r2SCAN on HSE06 geometries run on aluminum nitride (AlN), zirconium-vacancy pair (Zr_{Al}–V_{Al}), charge -1, spin 1/2, about C1 symmetry, nucleus: Zr with 5 N at 1.93 to 2.52 Å, part of the defect, 4.27 Å from the atom with the most spin (remark: the isotropic part is numerically unsure by about 3 MHz; the isotropic part lacks core polarization; in a test radical the isotropic part was over 25% off the all-electron value) finished: ⁹¹Zr isotropic hyperfine coupling constant = 0.00 MHz
r2SCAN ΔSCF on r2SCAN+rVV10 geometries run on amorphous InGaZnO4 with a surface OH density of 6.9 nm⁻², Co atom (in a molecule with no bond to the surface; bonded to 7 C) of intact adsorbed CoCp(CO)2, coverage 0.86 per nm² (remark: its lab check passed, but had no case like this; one small patch, and a learned potential made the glass; the surface is metastable, as it has a lower form; its calibration, in a metal, may not carry over; less sure for a transition metal in a compound) finished: Co 2p3/2 binding energy (referenced to the vacuum level of the adsorbate-free surface, calibrated to one measured line) = 786.17 eV
r²SCAN run on amorphous gallium zinc oxide with an atomic Ga:Zn ratio of 5:1, O atom (bonded to 2 Ga and 1 Zn; 3.54 Å from the defect) at interstitial H (charge -1; as a hydroxyl; nearest metals Ga at 2.3 Å, Ga at 2.4 Å, Ga at 2.6 Å, Zn at 2.7 Å and Ga at 3.1 Å) (remark: such values missed their lab check; a learned potential made the glass; metals trap two of the electrons) finished: ¹⁷O C_Q = 4.64 MHz, EFG tensor asymmetry = 0.17
HSE06 run on HfSiO4 [I41/amd], fluorine-nitrogen pair (F_{O}–N_{O}), charge +1, spin 1/2, about Cs symmetry, nucleus: Hf with 6 O at 2.03 to 2.23 Å, 1 N at 2.28 Å and 1 F at 2.31 Å, 2.28 Å from the atom with the most spin finished: local spin population from Voronoi analysis = -0.011 electrons, p-projected spin magnetization within the atom's PAW sphere = -0.001 electrons, d-orbital spin population in the atom's PAW sphere = -0.012 electrons
HSE06 ΔSCF on r2SCAN geometries run on cadmium telluride (CdTe), iodine at the tellurium position, charge +1, atom: Te with 4 Cd at 2.79 to 2.86 Å, 4.7 Å from the defect (remark: such values missed their lab check, which had only other elements) finished: Te 3d core-level binding energy shift from the defect-free crystal = 0.31 eV
HSE06 ΔSCF on r2SCAN+rVV10 geometries run on bare a-Al2O3, C atom (in CH3; bonded to 3 H, and to Al of the surface) of reacted SiMe3(NMe2) (split into C4H12NSi (on Al and O) and CH3 (on Al)), coverage 0.90 per nm² (remark: its lab check passed, but had no case like this; one small patch, and a learned potential made the glass; other products may be lower) finished: C 1s binding energy (referenced to the vacuum level of the adsorbate-free surface, calibrated to one measured line) = 289.05 eV
rev-vdW-DF2 + harmonic transition-state theory run on inward migration of atomic fluorine at the (110) surface of niobium, 1.6 F atoms/nm², from its most stable site up to 2.15 Å deep to that 2.15 to 4.3 Å deep (remark: not checked against measurements; a lower minimum on the outer side makes the barrier from there higher; almost no barrier, so only a formal rate) finished: common logarithm of the first-order rate constant (s⁻¹) at 200 °C = 12.7, common logarithm of the first-order rate constant (s⁻¹) at 300 °C = 12.7, common logarithm of the first-order rate constant (s⁻¹) at 400 °C = 12.7
r2SCAN+rVV10 run on AbbA BaaB bilayer of GaSe-type In2SeTe with an Se/Se interface, atomic planes Te-In-In-Se-Se-In-In-Te from the bottom, sites lettered from the bottom, anions in capitals (remark: not checked against measurements) finished: E_VBM − E_vac (top-side vacuum, k at 0.12 of Γ→K) = -5.485 eV, contribution of layer 1 from the bottom to the valence band maximum = 50 %, contribution of layer 2 from the bottom to the valence band maximum = 50 %, E_CBM(Γ) − E_vac (top side) = -4.195 eV, layer 1 contribution to the CBM (layers counted from the bottom) = 50 %, layer 2 contribution to the CBM (layers counted from the bottom) = 50 %
PBEsol run on tantalum boride (Ta3B4) [Immm] finished: lattice parameter along the a axis = 3.1236 angstrom, length of lattice vector b = 3.2699 angstrom, unit-cell parameter c = 13.9669 angstrom [experimental value: a = 3.133 Å (on the paper's own axes)]
r²SCAN run on Ti [P63/mmc], lithium interstitial finished: Li magnetic moment = 0 Bohr magnetons, Ω_rel = 12.9 Å³, closest Li-Ti contact = 2.16 angstrom
HSE06 on r2SCAN geometries run on hexagonal wurtzite-phase CdSe, space group P6₃mc (No. 186), with Cl on 6.25% of the Se sites (1.1×10^21 cm^-3), periodic array of neutral dopants, at the undoped r2SCAN+rVV10 lattice, no spin-orbit coupling (remark: this method missed its lab check) finished: cc component of the optical mass tensor for undoped host bands rigidly filled to the same electron density = 0.422 m₀, optical effective mass normal to c of the undoped host at the same electron density in the rigid-band approximation = 0.454 m₀
LAK with a full core hole on r2SCAN geometries run on amorphous In-Ga-Zn-O (In:Ga:Zn = 1:1:2), O atom (of a hydroxyl; neighbours Zn at 1.98 Å (which has 5 O), Zn at 2.05 Å (4 O), In at 2.33 Å (6 O); H at 1.002 Å; 1.0 Å from the defect) at interstitial H (charge +1; as a hydroxyl; nearest metals Zn at 2.2 Å, Zn at 2.4 Å, Zn at 2.5 Å, Ga at 2.5 Å and In at 2.7 Å) (remark: such values missed their lab check; a learned potential made the glass) finished: E_onset(with defect) − E_onset(without defect) for the same atom's O K-edge absorption = 1.92 eV, O K-edge absorption centroid shift relative to the same atom without the defect = 0.79 eV
PBEsol on r2SCAN geometries run on rhodium silicide (RhSi) [Pnma], Ir in solid solution, rich limits set by the pure elements or spontaneous vacancies, ignoring other compounds (remark: the same calculation in r2SCAN missed its lab check) finished: equilibrium E_a for Rh-vacancy-assisted diffusion from the ground-state site, Rh-rich = 5.77 eV, activation energy for Rh-vacancy-mediated diffusion at equilibrium under Si-rich conditions, referenced to the most stable site = 4.00 eV
r²SCAN run on Ta2N [P-31m], Ga on N's site, the lowest of the inequivalent sites (remark: not checked against measurements) finished: solution energy of Ga relative to bulk Ga and N2 = 6.45 eV
LAK on r2SCAN geometries run on amorphous indium zinc oxide with an atomic In:Zn ratio of 1:2, Zn atom (bonded to 5 O; 3.03 Å from the defect) at an O vacancy holding two H (charge +2; as one H on metal and a hydroxyl; the missing O was bonded to 1 In and 3 Zn; nearest metals Zn at 1.9 Å, Zn at 2.0 Å, In at 2.2 Å, Zn at 2.2 Å and Zn at 2.8 Å) (remark: such values missed their lab check; a learned potential made the glass) finished: C_Q (e²qQ/h) of ⁶⁷Zn = -9.8 MHz
rev-vdW-DF2 run on bare (111)-oriented aluminum surface, ordered monolayer of the alcohol C18H38O (R-OH → RO* + ½ H2, R = octadecyl), 4.84 molecules per nm², 1 per cell (remark: this kind of calculation missed its lab check; such changes were mostly too negative; a thicker slab binds a little more weakly) finished: coating-induced work function change = -1.68 eV
HISS run on monoclinic HfO2 [P21/c], Ti on Hf's site next to interstitial H, net spin 0 μB at charge -1 and 1 μB at charge -2, in a metastable form at charge -2 (remark: one charge is never the lowest (negative U); the pair isn't bound at some charges; such values missed their lab check) finished: vertical PL energy, conduction band electron captured by the defect at q = -1 = 0.49 eV, optical ionization energy (vertical) for electron detrapping from charge -2 = 3.65 eV
rev-vdW-DF2 run on O in-diffusion saddle point for the Sc termination of ScSi(010), axes c < a < b, the most weakly bound atom of an adsorbed layer of 10.3 O atoms/nm² (6 per cell), with the others left on the surface, between its most stable site on the surface and that up to 2.15 Å deep (remark: rough, as the saddle is mainly a motion of other atoms; the saddle leads to a state with another adatom moved) finished: lower transverse-mode frequency of oxygen in the rigid-lattice approximation = 442 1/cm, O vibrational frequency (higher of two transverse modes, frozen lattice) = 567 1/cm
RPBE//rev-vdW-DF2 run on CH2CHCH2* → CH2CCH2* + H* on Pt(111) finished: activation energy (E_a) relative to the adsorbed reactant state = 0.89 eV
PBE0-D3(BJ)//ωB97X-D3(BJ) run on gas-phase dissociative electron attachment e⁻ + Ti(C5Me5)H3 → TiH3 + C5Me5⁻ (remark: not checked against measurements) finished: reaction threshold energy from thermochemistry at 0 K = 2.64 eV
r2SCAN+rVV10 run on V_S–Cl complex near the a-SiO2/1L-MoS2 interface, 1.5 Å into the monolayer MoS2 from interface 1 (remark: one site in one model; the same calculation in HSE06 missed its lab check) finished: E_t − E_V (+1/0, ML MoS2) = 1.22 eV
r²SCAN run on amorphous-phase Ga2O3, O atom (bonded to 3 Ga; 2.68 Å from the defect) (the lower in coupling of 2 such) at an O vacancy with one H 2.5 Å away (charge -1; as H on metal; the missing O was bonded to 3 Ga; the metals nearest to the vacant site are Ga at 1.1 Å, Ga at 1.6 Å, Ga at 2.5 Å, Ga at 3.1 Å and Ga at 3.4 Å) (remark: such values missed their lab check; a learned potential made the glass; metals trap two of the electrons) finished: ¹⁷O C_Q = -6.16 MHz, EFG tensor asymmetry = 0.70
HSE06 run on gallium arsenide (GaAs), tantalum at the gallium position, charge 0, spin 1, about Td symmetry, nucleus: As with 3 Ga at 2.46 Å and 1 Ta at 2.52 Å, 2.52 Å from the atom with the most spin, mean of 4 alike (remark: the isotropic part lacks core polarization; in a test radical the isotropic part was over 25% off the all-electron value) finished: ⁷⁵As A-tensor principal value closest to zero = -46.0 MHz, ⁷⁵As A-tensor principal value (second largest in magnitude) = -46.0 MHz, ⁷⁵As hyperfine principal component A_zz (largest in magnitude) = -54.2 MHz
HSE06 run on N on Si's site near the interface of pseudomorphic Si0.75Ge0.25 on Si(001), 2.4 Å into the Si0.75Ge0.25 from interface 1, at a site bonded to 4 Si (remark: one site in one model) finished: net spin magnetic moment in charge state -1 = 0.00 Bohr magnetons, shortest bond distance from the N atom, to a neighbouring Si, charge state -1 = 1.811 angstrom, partial charge of the nitrogen atom from intrinsic atomic orbitals, charge state -1 = -0.99 e